DFT results

Ni2GeSi (P21/m), neutral Ni vacancy (site 1 of 2), 32-atom cell
functional: PBE
mean outward shift of the defect site's first shell of neighbours: -0.040 Å
largest shift of a host atom: 0.126 Å

trigonal NbW2MoSe8 (P3m1)
functional: PBEsol
density of states within about 0.4 eV of the Fermi level: 0.214 states/eV per atom

(100) orthorhombic ordered Zr0.5Ti0.5O2 surface (Pmn21), 7.8 Å film
functional: PBE+U
remark: doubtful: it includes the strain energy of another functional's geometry
surface energy: 0.50 J/m2

tetragonal Co3Pd2 (I4/mmm)
functional: MACE-MPA-0 (machine-learned potential)
elastic constant C44: 115.2 GPa
Poisson's ratio (Hill average): 0.290
longitudinal speed of sound in a polycrystal: 5.345 km/s
transverse speed of sound in a polycrystal: 2.907 km/s
elastic Debye temperature: 411.4 K

monoclinic HfSn2SSe5 (Cm), free-standing 2D crystal, 2 layers
functional: LDA
remark: doubtful
electron affinity: 5.96 eV

trigonal CdZn5O6 (P3m1), In on the Zn site (site 2 of 5), 6.67% In
functional: PBE
lattice constant a: 3.358 Å
lattice constant c: 16.46 Å
mean distance from the doped site to its 4 nearest neighbours: 2.117 Å
change in volume per atom: 2.187 %

FePt2Ni (Pmmm)
functional: PBEsol
density of states within about 0.2 eV of the Fermi level: 1.085 states/eV per atom
mean Fermi velocity: 3.116 10⁵ m/s
spin polarisation near the Fermi level: -28.08 %
largest spin moment on one atom: 2.934 μB

trigonal NbMo2 (P-3m1), under +2.4% of biaxial strain in the (0001) plane ({111} on the underlying cubic axes)
functional: revTPSS
density of states within about 0.4 eV of the Fermi level: 0.575 states/eV per atom

W3MoSe4Te3S (Pm)
functional: PBE+D3(BJ)
calculated band gap: 0.65 eV

(111) cubic CrAu3 surface (Pm-3m), 7.0 Å film
functional: r2SCAN
remark: doubtful: it includes the strain energy of another functional's geometry
surface energy: 0.95 J/m2

PdNiSi2 (P21/m), (001) surface, 11.7 Å film
functional: LDA
density of states within about 0.2 eV of the Fermi level: 0.413 states/eV per atom

cubic YNbMo4 (F-43m), neutral Y-on-Nb antisite, 24-atom cell
functional: PBEsol
mean outward shift of the defect site's first shell of neighbours: 0.034 Å
largest shift of a host atom: 0.046 Å

InAuPdSn (P3m1)
functional: PBEsol
formation energy: -0.38 eV/atom

monoclinic BaSrHfZrO6 (C2/c)
functional: MACE-MPA-0+D3(BJ) (machine-learned potential)
volume: 14.4 Å³/atom

rhombohedral ordered Sn0.25Ge0.125Si0.625 (R3m), P on the Si site (site 5 of 5), 1 in 20
functional: PBEsol
remark: doubtful: it includes the strain energy of another functional's geometry
substitution energy: 0.32 eV

monoclinic ordered TaAs0.75P0.25 (C2)
functional: PBE
calculated band gap: 0.00 eV

(110) tetragonal Zn2GeO4 surface (I-42d), 7.6 Å film
functional: HSE06@PBE
ionization energy: 8.91 eV

trigonal InAl2P3 (P3m1), Pb on the Al site (site 2 of 2), 1 in 8
functional: LAK
remark: doubtful: the moment doesn't fit the electron count, so bands are partly filled on this k-mesh
net spin moment of the cell: 0.555 μB
largest spin moment on one atom: 0.056 μB

(110) tetragonal AuSn3 surface (P4/mmm), 4.2 Å film
functional: PBEsol
work function: 4.68 eV

rhombohedral InGaAl2O6 (R3), neutral In-on-Al antisite (site 2 of 2), 40-atom cell, from the pure elements
functional: SevenNet-l3i5 (machine-learned potential)
formation energy: 4.07 eV

(11-20) trigonal CSi3 surface (P3m1), 11.8 Å film
functional: PBEsol
surface energy: 0.58 J/m2

trigonal Ca3Ag3PAs2 (P3)
functional: PBEsol0
calculated widest gap near the Fermi level: 0.255 eV
calculated gap between filled and empty levels: 0.255 eV

(110) zinc-blende GaAs surface, 8.0 Å film
functional: vdW-DF-C09
calculated band gap: 1.07 eV
measured: bulk GaAs (F-43m): band gap = 1.42 eV (296 K, photoluminescence peak)

(100) orthorhombic Pd2GaSb surface (Pmn21), 3.7 Å film
functional: PBEsol
mean distance to the nearest neighbour: 2.454 Å
distance between the film's outermost nuclei: 2.682 Å
shortest distance between two atoms: 2.390 Å